formula & space group & case & theory & formation energy per atom [eV per atom] & measured \\
\hline
V3Zn & Pm-3n & - & r2SCAN meta-GGA & -0.02 & - \\
Sb$_{2}$Se & P-3m1 & - & r2SCAN+rVV10 & -0.14 & - \\
fcc nickel hydride & - & - & r2SCAN meta-GGA & -0.01 & formation enthalpy -4.4 kJ/mol \\
LiPrS$_{2}$ & R-3m & - & r2SCAN meta-GGA & -2.02 & - \\
Heusler Co$_{2}$MnGa & Fm-3m & - & r2SCAN meta-GGA & -0.22 & formation enthalpy -120 kJ/mol (powder, 298 K, high-temperature direct synthesis calorimetry) \\
CuAu-type copper indium sulfide & - & - & r2SCAN meta-GGA & -0.64 & CuInS2 (I-42d): formation enthalpy -222 kJ/mol (give or take 0.034, from 902 to 1,110 K, by Knudsen-cell mass spectrometry) \\
Ti$_{6}$C$_{3}$O$_{2}$ & C2/m & - & r2SCAN meta-GGA & -1.68 & - \\
titanium monoselenide & Pnma & - & r2SCAN meta-GGA & -1.27 & TiSe (phase not stated): formation enthalpy -222 kJ/mol (298.15 K, provisional value, uncertainty 42 kJ/mol, phase homogeneity range uncertain, calorimetry) \\
Cd5OS4 & P21 & - & r2SCAN+rVV10 & -0.86 & - \\
MnRh$_{4}$ & I4/m & - & r2SCAN meta-GGA & -0.17 & - \\
NbFeB$_{2}$ & Pnma & - & r2SCAN meta-GGA & -0.60 & - \\
Th$_{6}$Mn$_{23}$ & Fm-3m & - & r2SCAN meta-GGA & -0.04 & - \\
La$_{12}$Ni$_{6}$Ga & Im-3 & - & r2SCAN meta-GGA & -0.27 & - \\
monoclinic Cu$_{6}$Sn$_{5}$ & - & - & r2SCAN meta-GGA & 0.02 & formation enthalpy -77.4 kJ/mol (η', 298 K) \\
delafossite copper gallium oxide & - & - & r2SCAN meta-GGA & -1.51 & - \\
BaPdSn3 & I4mm & - & r2SCAN meta-GGA & -0.67 & - \\
Nb$_{4}$BeC$_{2}$ & Cmcm & - & r2SCAN meta-GGA & -0.55 & - \\
La4Ir6O19 & I23 & - & r2SCAN meta-GGA & -1.90 & - \\
YMnB4 & Pbam & - & r2SCAN meta-GGA & -0.66 & - \\
CrReOF$_{5}$·4H$_{2}$O & P2$_{1}$ & - & r2SCAN+U+rVV10 & -1.66 & - \\
CaNiGa$_{2}$ & Cmcm & - & r2SCAN meta-GGA & -0.53 & - \\
Ti$_{3}$Mn$_{2}$Ag & P4/mmm & - & r2SCAN meta-GGA & -0.08 & - \\
AgPtO$_{2}$ & P2/m & - & r2SCAN meta-GGA & -0.44 & - \\
trigonal lithium niobate & - & - & r2SCAN meta-GGA & -2.80 & formation enthalpy -1365.2 kJ/mol (hexagonal, 298 K) \\
CaFe2O4-type CaV$_{2}$O$_{4}$ & - & - & r2SCAN+rVV10 & -2.93 & - \\
CdZnTe$_{2}$ & I-42d & - & r2SCANh & -0.61 & - \\
Fe$_{15}$O$_{16}$ & P1 & - & r2SCAN+U & -1.43 & - \\
HfSn$_{2}$F$_{8}$ & C2/m & - & r2SCAN+rVV10 & -3.16 & - \\
TiRh$_{2}$Cu & P4/mmm & - & r2SCAN meta-GGA & -0.58 & - \\
KAg$_{2}$Cl$_{3}$ & P-3m1 & - & r2SCAN+rVV10 & -1.19 & - \\
AcPt4Hg & F-43m & - & revTPSS & -0.72 & - \\
SrCuTeF & P2$_{1}$/m & no spin & r2SCAN meta-GGA & -2.12 & - \\